beta-CsCoO2 (pH: 14) was studied in a Pourbaix diagram (r2SCAN+U, with tabulated energies of ions and oxides), where its ΔG_pbx (pH 14, 1.6 V) equals 0.33 eV per atom, its fraction of non-O, non-H atoms dissolved or released as gas at pH 14 and 1.6 V equals 50 % and its V(O-containing solid products)/V(parent) at pH 14, E = 1.6 V equals 0.4.
Within a Pourbaix diagram (r2SCAN, with tabulated energies of ions and oxides), K2Na3TlO4 in P21/m (pH: 14) is found to have a ΔG_pbx (pH 14, 1.6 V) of 0.70 eV per atom, a fraction of non-O, non-H atoms dissolved or released as gas at pH 14 and 1.6 V of 100 % and a V(O-containing solid products)/V(parent) at pH 14, E = 1.6 V of 0.0.